Calculations on ordered W0.75Mo1.25Ta [Imm2] with r2SCAN yield a density of 14.85 g/cm³, a mean distance to the nearest neighbour of 2.757 Å, a lattice constant a of 4.522 Å, a lattice constant b of 13.57 Å, a lattice constant c of 6.399 Å and a mean distance from Mo to its 8 nearest neighbours of 2.767 Å. With r2SCAN, we obtain for NaBeN [Cmce] a density of 2.369 g/cm³, a mean distance to the nearest neighbour of 1.936 Å, a lattice constant a of 8.092 Å, a lattice constant b of 5.638 Å, a lattice constant c of 5.656 Å and a mean distance from the Na site to its 11 nearest neighbours of 2.653 Å. With r2SCAN, we obtain for Sc4AuIn3 [P4/mmm] a density of 6.984 g/cm³, a mean distance to the nearest neighbour of 3.047 Å, a lattice constant a of 4.554 Å, a lattice constant c of 8.269 Å and a mean distance from the In site to its 8 nearest neighbours of 3.095 Å. Calculations on ZnGaAlSeTe3 [P1] with HSE06 yield a density of 5.034 g/cm³, a mean distance to the nearest neighbour of 2.526 Å, a lattice constant a of 5.934 Å, a lattice constant b of 5.950 Å, a lattice constant c of 7.145 Å and a mean distance from the Ga site to its 4 nearest neighbours of 2.586 Å. With r2SCAN, we obtain for HfTi5C6 [P-3m1] a density of 6.433 g/cm³, a mean distance to the nearest neighbour of 2.186 Å, a lattice constant a of 3.103 Å, a lattice constant c of 15.16 Å and a mean distance from the Hf site to its 6 nearest neighbours of 2.259 Å. Calculations on Ti2Pd3 [C2/m] with PBEsol yield a density of 9.248 g/cm³, a mean distance to the nearest neighbour of 2.649 Å, a lattice constant a of 8.699 Å, a lattice constant b of 3.820 Å, a lattice constant c of 6.117 Å and a β of the conventional cell of 132.8 °. With r2SCAN, we obtain for SrCaS2O8 [R-3] a density of 3.439 g/cm³, a mean distance to the nearest neighbour of 1.663 Å, a lattice constant a of 4.957 Å, a lattice constant c of 21.77 Å and a mean distance from the Ca site to its 6 nearest neighbours of 2.371 Å. With r2SCAN, we obtain for Mg2HfPt3 [P4/mmm] a density of 13.52 g/cm³, a mean distance to the nearest neighbour of 2.776 Å, a lattice constant a of 3.357 Å, a lattice constant c of 8.853 Å and a mean distance from the Hf site to its 12 nearest neighbours of 2.931 Å. Calculations on CsCaCl3 [P4/mbm] with PBEsol yield a density of 3.031 g/cm³, a mean distance to the nearest neighbour of 2.873 Å, a lattice constant a of 7.556 Å, a lattice constant c of 5.360 Å and a mean distance from the Ca site to its 6 nearest neighbours of 2.679 Å. When CsCaCl3 (Pm-3m) is measured, the density is 2.9 g/cm³. With PBEsol, we obtain for AuGeSb [P3m1] a density of 10.10 g/cm³, a mean distance to the nearest neighbour of 2.678 Å, a lattice constant a of 3.886 Å, a lattice constant c of 4.920 Å and a mean distance from the Sb site to its 6 nearest neighbours of 2.866 Å. With r2SCAN, we obtain for ZrNiCuAl [P-6m2] a density of 6.713 g/cm³, a mean distance to the nearest neighbour of 2.523 Å, a lattice constant a of 4.144 Å, a lattice constant c of 7.998 Å and a shortest distance from Ni to another atom of 2.460 Å. With r2SCAN, we obtain for inverse Heusler Mn2RuSn [F-43m] a density of 8.713 g/cm³, a mean distance to the nearest neighbour of 2.733 Å, a lattice constant a of 6.311 Å and a mean distance from the Ru site to its 8 nearest neighbours of 2.733 Å. With PBEsol, we obtain for SrRhCl6 [R-3m] (remark: doubtful) a density of 3.154 g/cm³, a lattice constant a of 10.06 Å, a lattice constant c of 7.270 Å and a mean distance from the Sr site to its 12 nearest neighbours of 3.395 Å. With r2SCAN, we obtain for zinc blende ZnSe [F-43m] ([110] axis strained uniaxially by +1.5%) a density of 5.241 g/cm³, a mean distance to the nearest neighbour of 2.454 Å, a shortest distance from Se to its first shell of neighbours of 2.454 Å, a longest distance from Se to its first shell of neighbours of 2.463 Å and a mean transverse strain of -0.439 %. Measurements on unstrained ZnSe (zincblende, F-43m) find a density of 5.3 g/cm³ (300 K). With r2SCAN, we obtain for Hf2ScCu3Al6 [C2/m] a density of 6.555 g/cm³, a mean distance to the nearest neighbour of 2.813 Å, a lattice constant a of 9.743 Å, a lattice constant b of 5.662 Å, a lattice constant c of 6.930 Å and a β of the conventional cell of 90.36 °. With r2SCAN, we obtain for KNaPbHgCl6 [R3] a density of 3.900 g/cm³, a mean distance to the nearest neighbour of 2.758 Å, a lattice constant a of 7.243 Å, a lattice constant c of 19.19 Å, a mean distance from K to its 6 nearest neighbours of 3.131 Å and a mean distance from Na to its 6 nearest neighbours of 2.852 Å. Calculations on Hf2Zr4BC3 [C2] with r2SCAN yield a density of 8.085 g/cm³, a mean distance to the nearest neighbour of 2.298 Å, a lattice constant a of 5.806 Å, a lattice constant b of 9.946 Å, a lattice constant c of 5.798 Å and a β of the conventional cell of 109.4 °. With r2SCAN, we obtain for Pb2SnMgSe4 [Pm] a density of 5.698 g/cm³, a mean distance to the nearest neighbour of 2.683 Å, a lattice constant a of 7.369 Å, a lattice constant b of 4.023 Å, a lattice constant c of 8.987 Å and a β of the conventional cell of 107.2 °. With r2SCAN, we obtain for Sn3GeSi2 [P-1] a density of 4.894 g/cm³, a mean distance to the nearest neighbour of 2.513 Å, a lattice constant a of 7.383 Å, a lattice constant b of 7.389 Å, a lattice constant c of 7.391 Å and a mean distance from Ge to its 4 nearest neighbours of 2.576 Å. With HSE06+D3, we obtain for Al2S2ClBr [Cm] a density of 2.429 g/cm³, a mean distance to the nearest neighbour of 2.206 Å, a lattice constant a of 14.13 Å, a lattice constant b of 3.671 Å, a lattice constant c of 6.730 Å and a β of the conventional cell of 113.9 °. With r2SCAN, we obtain for SrCa2Te3 [P-3m1] a density of 4.445 g/cm³, a mean distance to the nearest neighbour of 3.229 Å, a lattice constant a of 4.593 Å, a lattice constant c of 11.26 Å and a mean distance from the Te site to its 6 nearest neighbours of 3.249 Å. Calculations on Cs3PO2S2 [Imm2] with PBEsol yield a density of 3.706 g/cm³, a mean distance to the nearest neighbour of 2.275 Å, a lattice constant a of 6.688 Å, a lattice constant b of 10.19 Å, a lattice constant c of 6.915 Å and a mean distance from the P site to its 2 nearest neighbours of 1.538 Å. With PBEsol, we obtain for LiIn5 [P4/mmm] a density of 6.830 g/cm³, a mean distance to the nearest neighbour of 3.116 Å, a lattice constant a of 3.233 Å, a lattice constant c of 13.52 Å and a mean distance from the Li site to its 12 nearest neighbours of 3.076 Å. Calculations on BaHfSb2O8 [C2/m] with r2SCAN yield a density of 5.559 g/cm³, a mean distance to the nearest neighbour of 1.956 Å, a lattice constant a of 8.667 Å, a lattice constant b of 5.943 Å, a lattice constant c of 7.986 Å and a β of the conventional cell of 93.41 °. Calculations on Sb6WO12 [R-3] with r2SCAN yield a density of 5.842 g/cm³, a mean distance to the nearest neighbour of 1.961 Å and a mean distance from Sb to its 7 nearest neighbours of 2.641 Å. Calculations on ZrAgInAl [Pmmm] with r2SCAN yield a density of 7.364 g/cm³, a mean distance to the nearest neighbour of 2.952 Å, a lattice constant a of 4.122 Å, a lattice constant b of 4.228 Å, a lattice constant c of 4.411 Å and a mean distance from the Ag site to its 12 nearest neighbours of 3.009 Å. Calculations on Sc4Al3GaO12 [P-1] with HSE06 yield a density of 4.597 g/cm³, a mean distance to the nearest neighbour of 1.927 Å, a lattice constant a of 4.944 Å, a lattice constant b of 5.242 Å, a lattice constant c of 7.283 Å and a mean distance from the Sc site to its 8 nearest neighbours of 2.279 Å. Calculations on ordered SnS0.25Te0.75 [R-3m] with r2SCAN yield a density of 6.125 g/cm³, a mean distance to the nearest neighbour of 3.089 Å, a lattice constant a of 4.410 Å, a lattice constant c of 42.97 Å and a mean distance from the Sn site to its 6 nearest neighbours of 3.115 Å. Calculations on Y3PdAg2 [P-3m1] with r2SCAN yield a density of 7.093 g/cm³, a mean distance to the nearest neighbour of 3.076 Å, a lattice constant a of 5.061 Å, a lattice constant c of 6.215 Å and a mean distance from the Pd site to its 8 nearest neighbours of 3.085 Å. With r2SCAN, we obtain for K3AuO [Pm-3m] a density of 3.836 g/cm³, a mean distance to the nearest neighbour of 2.831 Å, a lattice constant a of 5.229 Å and a mean distance from the K site to its 2 nearest neighbours of 2.614 Å. When K3AuO (Pm-3m) is measured, a = 5.24 Å (diffraction). With r2SCAN, we obtain for RbYS2 [R-3m] a density of 3.613 g/cm³, a mean distance to the nearest neighbour of 2.910 Å, a lattice constant a of 4.067 Å, a lattice constant c of 22.96 Å and a mean distance from the Rb site to its 6 nearest neighbours of 3.324 Å. When it is measured, a = 4.044, c = 22.827 Å (302 K, diffraction). With r2SCAN, we obtain for ZrNi2P2 [I4/mmm] a density of 6.968 g/cm³, a mean distance to the nearest neighbour of 2.349 Å, a lattice constant a of 3.692 Å, a lattice constant c of 9.458 Å and a mean distance from the Zr site to its 16 nearest neighbours of 2.921 Å.